First-principles data

ordered VW2.5Mo2.5 (space group C2/m) by r2SCAN -> volume 15 Å³ per atom
RbCO2N5 (space group Cc) by r2SCAN -> volume 15 Å³ per atom; vs experiment: volume 14.79 Å³/atom (100 K, diffraction)
Ca3Pd4In2 (space group C2/m) by r2SCAN -> volume 23 Å³ per atom
ZnFeSiO4·H2O (space group Cc) by r²SCAN+U -> volume 10 Å³ per atom
thallium(I) nitrate-III (space group Pnma) by r2SCAN -> volume 15 Å³ per atom; vs experiment: volume 15.61 Å³/atom (300 K, diffraction)
EuGe3 (space group P63/mmc) by r2SCAN -> volume 22 Å³ per atom
NH4Sc(NH3)F4 (space group C2) by r²SCAN+rVV10 -> volume 8 Å³ per atom
Sr3ScSn2O9 (space group P-3m1) by r2SCAN -> volume 14 Å³ per atom
Rb2TaSeCl5 (space group I4mm) by r²SCAN+rVV10 -> volume 28 Å³ per atom
W3Mn8Al (space group P3m1) by r2SCAN -> volume 13 Å³ per atom
Li2(N2H4)(BH4)2 (space group P212121) by r²SCAN+rVV10 -> volume 8 Å³ per atom; vs experiment: volume 8.78 Å³/atom (298 K, diffraction)
CaPd2AsP (space group I4mm) by r2SCAN -> volume 18 Å³ per atom